Computed values

hexagonal ordered In$_{0.5}$Ga$_{0.5}$Te (space group P$\bar{6}$m2, hexagonal) by MACE-MPA-0+D3(BJ) (machine-learned potential) → volume per atom 32 Å³/atom
tetragonal Pb$_3$Hf$_2$ZrO$_9$ (space group P4/mmm, tetragonal) by SevenNet-l3i5 (machine-learned potential) → volume per atom 15 Å³/atom
tetragonal Ba$_2$HfPbO$_6$ (space group P4/mmm, tetragonal), [001] axis strained uniaxially by +2.4% by GGA-PBE → volume per atom 16 Å³/atom
monoclinic MgCoO$_2$ (space group Cm, monoclinic), +1% (100) biaxial strain by rigid-ion Morse (force field) → volume per atom 12 Å³/atom
monoclinic ordered Ge$_{0.5}$Si$_{2.5}$N$_4$ (space group Pm, monoclinic), -1% (001) biaxial strain by GGA-PBEsol → volume per atom 11 Å³/atom
hexagonal TaAl (space group P$\bar{6}$m2, hexagonal) by PET-OMat-S (machine-learned potential) → volume per atom 17 Å³/atom
trigonal Sc$_2$Ge$_2$Te$_5$ (space group P$\bar{3}$m1, trigonal), -2% (0001) biaxial strain by DFT-LDA → volume per atom 26 Å³/atom
cubic ScPb$_2$BiO$_6$ (space group Fm$\bar{3}$m, cubic) by MACE-MPA-0 (machine-learned potential) → volume per atom 15 Å³/atom
orthorhombic Ni$_6$InBi (space group Pmm2, orthorhombic) by DFT-LDA → volume per atom 13 Å³/atom
rhombohedral NaScSTe (space group R3m, rhombohedral), R3m chemical order, 33% hetero-pairs by PET-OMAD-S (machine-learned potential) → volume per atom 24 Å³/atom
orthorhombic ordered Si$_{0.5}$Ge$_{0.5}$ (space group Pmm2, orthorhombic), +2.4% (001) biaxial strain by GFN1-xTB (tight binding) → volume per atom 24 Å³/atom
Ge2Si3 (space group Cm), -2% biaxial strain in the (010) plane by CHGNet 0.3.0 (machine-learned potential) → volume per atom 21 Å³/atom
FeB2 (space group Pnma), -1% biaxial strain in the (010) plane by r²SCAN → volume per atom 7 Å³/atom; vs measured: unstrained FeB2 (P6/mmm): volume = 8.12 Å³/atom (diffraction)
tetragonal Mo$_4$N$_3$ (space group I4/mmm, tetragonal) by DFT-LDA → volume per atom 11 Å³/atom
In3GaSb4 (space group P-43m) by DFT-LDA → volume per atom 32 Å³/atom
Ni8CO (space group P4/mmm), spins alternating (100) planes by GGA-PBEsol → volume per atom 10 Å³/atom
MgCu2 (space group Fd-3m) by PET-OMAD-S (machine-learned potential) → volume per atom 14 Å³/atom; vs measured: volume = 14.42 Å³/atom (diffraction)
orthorhombic ScTaO$_4$ (scandium orthotantalate) (space group Cmc2$_1$, orthorhombic) by MACE-MPA-0 (machine-learned potential) → volume per atom 13 Å³/atom
cubic ZrSiO$_4$ (zirconium orthosilicate) (space group F$\bar{4}$3m, cubic), -1% (110) biaxial strain by r²SCAN → volume per atom 23 Å³/atom; vs measured: unstrained ZrSiO4 (I41/amd): volume = 10.88 Å³/atom (diffraction)
C40 chromium disilicide, [0001] axis strained uniaxially by +1.2% by rSCAN → volume per atom 12 Å³/atom; vs measured: unstrained CrSi2 (P6422): volume = 12.02 Å³/atom (diffraction)
double perovskite Cs₂NaBiBr₆ by GGA-PBE → volume per atom 39 Å³/atom
rhombohedral Na$_2$NbNO$_6$ (space group R32, rhombohedral), at 5 GPa by GGA-PBEsol → volume per atom 12 Å³/atom
rhombohedral PbZnO$_2$ (space group R$\bar{3}$m, rhombohedral) by rev-vdW-DF2 → volume per atom 16 Å³/atom
Fe2Ni (space group P-3m1), -0.75% biaxial strain in the (10-10) plane by PET-OMat-S (machine-learned potential) → volume per atom 11 Å³/atom